DFT results

When a two-dimensional (2D) nanosheet of GeBi2Te4 (#166) (2 ML) is calculated with LDA, the electron effective mass is 0.10 m_e.

When the (110) surface plane of niobium monoxide (NbO) (#221) (7.9 Å slab) is calculated with SevenNet-0 (machine-learned potential), the surface energy is 1.59 J/m2.

When Ge2BiSbSe5 (#8) is calculated with PET-MAD-S 1.6 (machine-learned potential), the highest zone-centre vibration of the computed cell is 199.6 cm⁻¹.

We ran GGA-PBEsol on a neutral vacant Ti site in BTO (BaTiO3) (#6) (30-atom supercell, elemental reference states) and found that its formation energy is 14.70 eV.

When a two-dimensional (2D) nanosheet of ordered NbSe1.5S0.5 is calculated with GGA-PBEsol (remark: doubtful), the density of states within about 0.4 eV of the Fermi level is 0.671 states/eV per atom.

When a neutral vacant N site (next to 2 Nb and 4 Ta) in ordered Ta0.5Nb0.5N (#25) (32-atom supercell, elemental reference states) is calculated with revPBE (remark: doubtful: it includes the strain energy of another functional's geometry), the formation energy is 4.64 eV.

When Cl at the Se position in 2H-tungsten diselenide (on 1 of 16 sublattice sites) is calculated with PBE+D3(BJ) (remark: doubtful: the cell may not be fully relaxed), the calculated widest gap near the Fermi level is 0.677 eV. As measured, undoped WSe2 (layer-type, P63/mmc) has a band gap of 1.2 eV.

When a two-dimensional (2D) nanosheet of 3R-niobium diselenide (3 ML) is calculated with PBE+D3(BJ), the cleavage energy is 0.62 J/m2.

When GePb3C3Sn (#8) is calculated with GGA-PBEsol, the volume is 20.4 Å³/atom.

When a sheet of 1T-TiSe2 (P-3m1) (1 layer) is calculated with r²SCAN+D3(BJ), the mean distance to the nearest neighbour is 2.550 Å, the height between the outermost atoms is 3.053 Å and the lattice constant a is 3.539 Å.

When Sc6InGaAl4N12 (P-1) is calculated with GGA-PBEsol, the hole mass (harmonic mean over directions) is 0.575 m_e and the energy of mixing from Sc3InAl2N6 and Sc3GaAl2N6 in the C2/m structure is 3.632 meV/atom.

We ran HSE06@PBE on a two-dimensional (2D) nanosheet of skippenite (Bi2Se2Te) (#166) (3 ML) and found that its calculated smallest direct gap is 1.065 eV. As measured, bulk Bi2Se2Te (alloy, R-3m) has a band gap of 0.25 eV (ARPES at 10-80 K).

We ran GGA-PBE on a neutral vacant N site (next to 4 Al) in GaAl2N3 (#156) (24-atom supercell under +2% (0001) biaxial strain ({111} of the parent cubic lattice)) (remark: doubtful) and found that its net spin moment of the cell is 0.499 μB and its largest spin moment on one atom is 0.024 μB.

We ran WC on body-centered cubic tungsten(111) surface (14.6 Å slab) (remark: doubtful: it includes the strain energy of another functional's geometry) and found that its surface energy is 3.79 J/m2. Experiment gives W (Im-3m) a mean surface energy of 2.8 J/m² (solid-vapor surface).

We ran GGA-PBEsol on the (100) surface plane of barium hydride (BaH2) (#62) (9.9 Å slab) and found that its ionization potential is 4.56 eV.

We ran GGA-PBE on CaAg(010) surface (#63) (22.8 Å slab) and found that its mean distance to the nearest neighbour is 3.031 Å, its distance between the film's outermost nuclei is 20.23 Å and its shortest distance between two atoms is 2.875 Å.

We ran HSE06@PBE on a two-dimensional (2D) nanosheet of BiSbI6 (#146) (1L) and found that its ionization potential is 6.59 eV.

When a neutral Mg vacancy (site 1 of 2) in Mg2Hg (Pnma) (24-atom cell) is calculated with GGA-PBEsol, the density of states within about 0.4 eV of the Fermi level is 0.325 states/eV per atom.

We ran r²SCAN on the (101) surface plane of copper(II) oxide (CuO) (#131) (15.1 Å slab) and found that its surface energy is 0.81 J/m2.

When a neutral Ge vacancy in Co4GeSi3 (R3) (32-atom cell) is calculated with LDA, the mean outward shift of the defect site's first shell of neighbours is -0.046 Å and the largest shift of a host atom is 0.113 Å.

When alpha-aluminum oxide is calculated with GGA-PBE, the highest zone-centre vibration of the computed cell is 719.5 cm⁻¹.

When CoPtGeSi(100) surface (#31) (8.7 Å slab) is calculated with r²SCAN, the density of states within about 0.2 eV of the Fermi level is 0.519 states/eV per atom.

We ran TPSS on a neutral S-on-Pb antisite in CdPbSSe (#160) (28 atoms per supercell) and found that its calculated widest gap near the Fermi level is 0.727 eV and its calculated gap between filled and empty levels is 0.727 eV.

We ran LDA on KYC4 (#12) and found that its electron effective mass is 0.75 m_e.

When a two-dimensional (2D) nanosheet of NaBiAsBr (#160) (1L) is calculated with vdW-DF (remark: doubtful), the ionization potential is 3.83 eV.

When In3AlGa4As8 (Pm) is calculated with r²SCAN, the hole mass (harmonic mean over directions) is 0.126 m_e.

When CaF2-type nickel disilicide(111) surface (12.6 Å slab) is calculated with AM05, the work function is 4.52 eV. As measured, NiSi2 (Fm-3m) has a work function of 5.03 eV.

When hcp platinum(11-20) surface (6.9 Å slab) is calculated with PET-OMat-S (machine-learned potential), the surface energy is 1.66 J/m2. In the lab, Pt (phase not stated) shows a mean surface energy of 2.28 J/m² (at melting point).

When the (11-20) surface of HCdOCl (P63mc) (7.3 Å film) is calculated with LDA, the ionization potential is 7.38 eV.

We ran GGA-PBE on Al4PAs2Sb (R3m) and found that its lattice constant a is 4.098 Å, its lattice constant c is 40.27 Å, its density is 3.493 g/cm³, its mean distance to the nearest neighbour is 2.474 Å and its shortest distance between two atoms is 2.385 Å.

When the (10-10) surface of TiCrC2 (R-3m) (3.4 Å film) is calculated with r²SCAN (remark: doubtful: it includes the strain energy of another functional's geometry), the surface energy is 2.79 J/m2.

We ran GGA-PBEsol on Pb at the In position (site 3 of 3) in ordered In0.6Ga0.2Al0.2P (#160) (x_Pb = 11.1%) (remark: doubtful) and found that its net spin moment of the cell is 0.088 μB and its largest spin moment on one atom is 0.010 μB.